DFT results

GaAlP2 (space group P21/m); PBEsol; average volume per atom 21 A^3/atom
MgHgZn3S3Te2 (space group Cm); r2SCAN+rVV10; average volume per atom 24 A^3/atom
SnCdAsSb (space group No. 8); PBEsol; average volume per atom 31 A^3/atom
Ga2Al3Sb5 (space group C2); PBEsol; average volume per atom 29 A^3/atom
SnAuTi4C2 (space group No. 187); PET-OMAD-S (machine-learned potential); average volume per atom 14 A^3/atom
3C-SiC (space group F-43m), +4.5% biaxial strain in the (111) plane; r²SCAN; average volume per atom 11 A^3/atom [experimental value: unstrained SiC (F-43m): volume 10.35 Å³/atom (diffraction)]
VBrCl (space group No. 156); rVV10 (remark: not the ground state); average volume per atom 24 A^3/atom
AuRb4I2Cl (space group No. 10); r²SCAN; average volume per atom 45 A^3/atom
ZnK2O2 (space group No. 139); PBEsol+D3(BJ); average volume per atom 18 A^3/atom
cubic InN, under an applied pressure of 5 GPa; AM05; average volume per atom 15 A^3/atom [experimental value: InN (P63mc) at ambient pressure: volume 15.39 Å³/atom (diffraction)]
Hf2CN4 (space group No. 164), -1% axial strain in the [0001] direction; r²SCAN; average volume per atom 12 A^3/atom
fcc Pt, +2% axial strain in the [001] direction; HISS; average volume per atom 15 A^3/atom [experimental value: unstrained Pt (Fm-3m): volume 15.08 Å³/atom (diffraction)]
ZnAg2GeS2Se2 (space group No. 42); HSE12; average volume per atom 23 A^3/atom
Ga3Cd3Sb3SeS2 (space group No. 8); HSE06; average volume per atom 28 A^3/atom
KZn4P3 (space group R-3m); r²SCAN; average volume per atom 20 A^3/atom [experimental value: volume 20.19 Å³/atom (200 K, diffraction)]
FeV (space group No. 11); CHGNet 0.3.0 (machine-learned potential) (remark: not the ground state); average volume per atom 12 A^3/atom [experimental value: FeV (Pm-3m): volume 12.32 Å³/atom (diffraction)]
ZnAu2Sc (space group No. 225); PBEsol; average volume per atom 17 A^3/atom
MnO (space group Cmc21); PBEsol; average volume per atom 12 A^3/atom [experimental value: MnO (Fm-3m): volume 11.02 Å³/atom (diffraction)]
ZnMoV2 (space group No. 71); HSE06; average volume per atom 14 A^3/atom
GaY3N (space group No. 221); vdW-DF3-opt2; average volume per atom 21 A^3/atom
HgCd2MgS4 (space group No. 6), +2.4% axial strain in the [001] direction; PET-MAD-S 1.6 (machine-learned potential); average volume per atom 25 A^3/atom
AgY3 (space group No. 123); MS-B86bl; average volume per atom 29 A^3/atom
A15 AlV3; MACE-MPA-0 (machine-learned potential); average volume per atom 14 A^3/atom
AlIr2ZrY (space group No. 119), -1.2% axial strain in the [001] direction; vdW-DF-cx; average volume per atom 20 A^3/atom
Cu4PtBa (space group No. 187); r²SCAN; average volume per atom 17 A^3/atom
Ba2RuInO6 (space group Fm-3m); r²SCAN (remark: not the ground state); average volume per atom 14 A^3/atom [experimental value: Ba2RuInO6 (P-3m1): volume 14.34 Å³/atom (diffraction)]
AgRh2Sc3 (space group No. 123); r2SCAN+rVV10; average volume per atom 18 A^3/atom
HgZnTe2 (space group No. 156), +3% isotropic strain within the (11-20) plane; HSE06; average volume per atom 33 A^3/atom
TaAlCa2O6 (space group No. 148); PBEsol; average volume per atom 11 A^3/atom
Ba4PI4Br (space group C2/m), +0.8% biaxial strain in the (100) plane; PET-OMat-S (machine-learned potential); average volume per atom 49 A^3/atom
Na2HgSiS4 (space group I-42m), -1.5% uniaxial strain along [110]; r²SCAN; average volume per atom 24 A^3/atom
ZnHgCdS3 (space group No. 25); Stillinger-Weber (force field); average volume per atom 23 A^3/atom